We ran DFT-PBE on δ-AlO2H in Pnnm and found that its atomic volume is 7.1 Å³ per atom. As measured, AlO2H (Pnma) has a volume of 7.38 Å³/atom (diffraction).
We ran r2SCAN+rVV10 on hexagonal Ni3Cs2S4 in P63/mmc and found that its modulus of rigidity (G) is 7 GPa and its E is 20 GPa.
When trigonal W2Sr2Cs2O9 in P-3m1 is calculated with DFT-r2SCAN, the atomic volume is 15.2 Å³ per atom.
We ran DFT-r2SCAN on orthorhombic Mn2O4H in Pmc21 and found that its net magnetization is 0.00 μB/atom.
We ran DFT-HSE06 on cubic BiRhScLi in F-43m and found that its calculated energy gap is 0.56 eV.
We ran r2SCAN+rVV10 on monoclinic FeS2C2N2 in C2/m and found that its ΔHf is 0.11 eV atom⁻¹.
We ran DFT-r2SCAN on monoclinic LaB4N5 in P21 and found that its ρ_calc is 3.74 g/cm³, its energy relative to competing phases is 50 meV/atom and its cohesive energy per atom is 6.67 eV atom⁻¹.
We ran DFT-PBE on orthorhombic TaCu2NaS4 in Ama2 and found that its calculated energy gap is 2.00 eV.
We ran DFT-r2SCAN on orthorhombic AgCs2F4 in Cmce and found that its atomic volume is 21.3 Å³ per atom. In the lab, AgCs2F4 (I4/mmm) shows a volume of 21.27 Å³/atom (diffraction).
When hexagonal Al3RuSc2 in P63/mmc is calculated with DFT-r2SCAN, the ρ_calc is 4.39 g/cm³, the energy relative to competing phases is -57 meV/atom, the cohesive energy per atom is 4.89 eV atom⁻¹ and the N(EF) is 0.63 per eV per atom.
We ran DFT-r2SCAN on orthorhombic RuCaO3 in Cmcm and found that its atomic volume is 11.2 Å³ per atom. In the lab, RuCaO3 (Pnma) shows a volume of 11.29 Å³/atom (diffraction).
When L12 Ga3Sc in Pm-3m is calculated with DFT-PBE, the ρ_calc is 6.04 g/cm³, the energy relative to competing phases is -71 meV/atom, the cohesive energy per atom is 3.49 eV atom⁻¹ and the N(EF) is 0.49 per eV per atom.
When orthorhombic RuBr2Cl2 in Cmmm is calculated with r2SCAN+rVV10, the largest atom-resolved magnetic moment is 1.20 μ_B, the volume magnetization μ0M is 0.00 T and the min(E_non-FM) − EFM is -12 meV per magnetic atom.
When hexagonal MoZnN2 in P63mc is calculated with DFT-r2SCAN, the B0 is 259 GPa.
We ran DFT-r2SCAN on tetragonal NiMgH6 in P42/mmc and found that its net magnetization is 0.00 μB/atom.
We ran r2SCAN+U on rhombohedral VAl3O6 in R3 and found that its ρ_calc is 4.24 g/cm³ and its energy relative to competing phases is 30 meV/atom.
When MnTa2O6 in P-31m is calculated with r2SCAN+U, the largest atom-resolved magnetic moment is 4.34 μ_B, the volume magnetization μ0M is 0.00 T and the min(E_non-FM) − EFM is -4.2 meV per magnetic atom.
When tetragonal FeTi4GeSb2 in I4/mcm (double counting: fixed, kelvin: 600) is calculated with PBEsol+DMFT at 600 K with a fixed double counting, paramagnetic, the DMFT spectral gap in the paramagnetic state is 0.0 eV, the effective mass enhancement from dynamical mean-field theory is 2.8, the γ_DMFT per f.u. is 89.9 mJ/(mol K²), the max. long-lived local moment mz (DMFT, PM phase) is 1.9 μ_B and the largest instantaneous local magnetic moment along one axis from DMFT is 2.35 μ_B.
We ran DFT-r2SCAN on cubic Re3V in Pm-3n and found that its modulus of rigidity (G) is 127 GPa and its E is 338 GPa.
We ran DFT-r2SCAN on rhombohedral TiCr3Li3O8 in R-3m and found that its calculated energy gap is 2.10 eV.
When orthorhombic CrAlBeO4 in Pnma is calculated with r2SCAN+U, the energy of antiparallel relative to parallel spins with identical cell and atomic positions is -73.6 meV per magnetic atom, the change in ferromagnetic stabilization energy per 1% increase in volume is 4.23 meV per magnetic atom, the excess volume ΔV/V of the FM configuration over the antiparallel configuration is 0.49 %, the FM/AFM ratio of local magnetic moment magnitudes is 1.01, the −Δ(EFM − E_AFM)/(EFM − E_AFM) for a 1% volume increase is 5.8 % and the AFM stabilization energy relative to FM order at identical geometry is 74 meV per magnetic atom.
When BeIn2Te4 in I-4 is calculated with rev-vdW-DF2, the ΔHf is -0.30 eV atom⁻¹.
When LaAlSi in I-4m2 is calculated with DFT-r2SCAN, the ΔHf is -0.71 eV atom⁻¹.
When monoclinic AgCs2As2O7 in Cm is calculated with DFT-r2SCAN, the atomic volume is 19.8 Å³ per atom.
When MgCd(N3)4 in I-4 is calculated with DFT-r2SCAN, the ΔHf is 0.32 eV atom⁻¹.
We ran DFT-HSE06 on monoclinic Zn4Na2O5 in C2/m and found that its calculated minimum direct band gap is 2.54 eV.
When triclinic CsHSO4 in P1 is calculated with DFT-PBEsol, the ΔHf is -1.66 eV atom⁻¹. When CsHSO4 (P21/c) is measured, the formation enthalpy is -1158.1 kJ/mol, or -1.7147 eV/atom (298 K).
We ran r2SCAN+U+rVV10 on trigonal HfMnBr6 in P-31c and found that its largest atom-resolved magnetic moment is 4.55 μ_B, its volume magnetization μ0M is 0.00 T and its min(E_non-FM) − EFM is -1 meV per magnetic atom.
We ran r2SCAN+D4 on tetragonal ordered PtSe0.25S0.75 in P-4m2 and found that its ΔHf is -0.49 eV atom⁻¹.
We ran DFT-r2SCAN on monoclinic MgLiBO3 in C2/c and found that its ΔHf is -2.71 eV atom⁻¹.
When monoclinic Mn3Co2F10 in C2/m is calculated with r2SCAN+U, the net magnetization is 0.60 μB/atom.
We ran DFT-r2SCAN on orthorhombic Cu2KF7 in Immm and found that its atomic volume is 13.6 Å³ per atom.